First-principles data

Crystal & Symmetry & Case & Functional & B0 [GPa] & experimental value \\
\hline
orthorhombic AgAu & Pmma, orthorhombic & - & DFT-r2SCAN & 126 & - \\
cubic AlI3La3 & Pm-3m, cubic & - & DFT-r2SCAN & 40 & - \\
cubic HgTe (mercuric telluride) & Pm-3n, cubic & - & r2SCAN+rVV10 & 32 & HgTe (F-43m): bulk modulus = 42.3 GPa \\
Sm2ZrN2S2 & R-3m & - & r2SCAN+rVV10 & 61 & - \\
tetragonal N4Sc2YZr & I4/mmm, tetragonal & - & DFT-r2SCAN & 214 & - \\
CrMoO4 & C2/m & - & DFT-PBE & 228 & - \\
tetragonal Os2Si2Th & I4/mmm, tetragonal & spin-unpolarized & DFT-r2SCAN & 191 & - \\
cubic PrPt2 & Fd-3m, cubic & - & DFT-PBE & 150 & - \\
monoclinic CaCO3 (calcium carbonate) & P21/c, monoclinic & - & DFT-r2SCAN & 66 & CaCO3 (R-3c): bulk modulus = 76.1 GPa (Brillouin spectroscopy) \\
tetragonal Cd4KPt2 & P4/mmm, tetragonal & - & DFT-r2SCAN & 37 & - \\
hexagonal LaPbPt & P63/mmc, hexagonal & - & DFT-r2SCAN & 81 & - \\
NaCuBr2 & R-3m & - & DFT-PBE & 12 & - \\